crystal, symmetry, system, functional, remark, result, measured
Sb4SSe3I4, "Pm, No. 6", "neutral missing Se atom (VSe) (site 2 of 3), 24-atom supercell, elemental reference states", PBE+D3(BJ), -, energy of formation 1.51 eV, -
(101)-oriented BaCr2As2 surface, "I4/mmm, No. 139", d_slab = 3.8 Å, PBE, not the ground state, work function 3.63 eV, -
SnPtS4, "P2/m, No. 10", "atomically thin sheet, 1L", PW91, -, VBM depth below vacuum 6.09 eV, -
(100)-oriented In3P2As surface, "I4/mmm, No. 139", d_slab = 7.8 Å, r2SCAN, -, mean nearest-neighbour (NN) spacing 2.650 Å; slab thickness between the outermost nuclei 6.340 Å; minimum nearest-neighbour distance 2.606 Å, -
MgCd2HgTe4, "Amm2, No. 38", -, PBE0@PBE, -, calculated energy gap 1.70 eV, -
orthorhombic PtSi, Pnma, "neutral H interstitial, 32-atom cell, Si-rich", PET-OMat-S (machine-learned potential), -, energy of formation 1.46 eV, -
ScAl2N3, "P3m1, No. 156", "neutral missing N atom (VN) (next to 1 Al and 3 Sc), 24-atom supercell, elemental reference states", PET-OMat-S (machine-learned potential), -, energy of formation 3.69 eV, -
Ge2SSe, "P21/m, No. 11", "atomically thin sheet, 2-layer-thick film", LDA, -, calculated lowest direct bandgap 1.329 eV, "bulk Ge2SSe (alloy, Pnma): smallest direct gap = 1.38 eV (polarised absorption and photoreflectance)"
wurtzite GaSb, P63mc, "(11-20) surface, 12.9 Å film", HSE06@PBE, -, calculated energy gap 1.14 eV, "GaSb (P63mc): band gap = 0.84 eV (nanostructure, monochromated valence EELS onset)"
(11-20)-oriented AlBNSb surface, "R3m, No. 160", d_slab = 8.5 Å, LDA, doubtful: it includes the strain energy of another functional's geometry, E_surf 0.63 J m-2, -
Na2PS3, C2/m, "K substituting for Na (site 2 of 2), 1 in 12", PBEsol, -, calculated max. energy gap near EF 2.658 eV; calculated HOMO-LUMO energy gap ΔEHL 2.658 eV, -
(11-20)-oriented AlB2P2Sb surface, "P3m1, No. 156", d_slab = 5.4 Å, PBE, -, VBM depth below vacuum 4.66 eV, -
FeCoNi2, P4mm, "(110) surface, 5.2 Å film", PET-OMat-S (machine-learned potential), -, E_surf 2.47 J m-2, -
AlB2P2As, "Imm2, No. 44", -, PET-OMat-S+D3(BJ) (machine-learned potential), without LO-TO splitting, top zone-centre optical mode 711 1/cm, -
B5N2P2As, Cm, -, GFN1-xTB (tight binding), -, calculated max. energy gap near EF 1.794 eV; calculated HOMO-LUMO energy gap ΔEHL 1.794 eV, -
Al4Hf3C6, R-3m, "neutral Hf vacancy (site 2 of 2), 52-atom cell", r2SCAN, -, DOS near EF (about ±0.4 eV) 0.238 states/eV per atom, -
(010)-oriented NbWSi4 surface, "P21/m, No. 11", d_slab = 9.1 Å, PBE, -, E_surf 2.17 J m-2, -
YSc2N3, "Cmcm, No. 63", "C replacing N (CN) (next to 4 Sc and 2 Y), with 4.17% carbon", PBE, -, cell length a 4.664 Å; b 13.96 Å; unit-cell edge length c 4.684 Å; mean dopant-site bond length (CN = 6) 2.360 Å; relative change in mean atomic volume 0.435 %, -
HfO2, "P-3m1, No. 164", "atomically thin sheet, 2-layer-thick film", LDA, -, VBM depth below vacuum 8.19 eV, -
TaMoC2, Imm2, "(100) surface, 8.8 Å film", PBEsol, -, mean nearest-neighbour (NN) spacing 2.116 Å; slab thickness between the outermost nuclei 7.269 Å; minimum nearest-neighbour distance 2.000 Å, -
IrPtSi2, "Pmn21, No. 31", "Ge replacing Si (GeSi) (site 1 of 2), 1/16 substitution", PBE, -, DOS near EF (about ±0.4 eV) 0.162 states/eV per atom, -
AuBi2, Fm-3m, "(111) surface, 12.3 Å film", r2SCAN+D4, -, DOS near EF (about ±0.2 eV) 0.588 states/eV per atom, -
Hf2ZrSnSi4O16, "P-4m2, No. 115", -, PBEsol, -, density ρ 6.011 g/cm^3; mean nearest-neighbour (NN) spacing 1.712 Å; cell length a 6.565 Å; unit-cell edge length c 5.995 Å; mean bond length at the Sn site for 8-fold coordination 2.194 Å; mean bond length at the Zr site for 8-fold coordination 2.191 Å, -
(11-20)-oriented Pb3C2Ge surface, "P3m1, No. 156", d_slab = 5.9 Å, r2SCAN, -, electron affinity 3.71 eV, -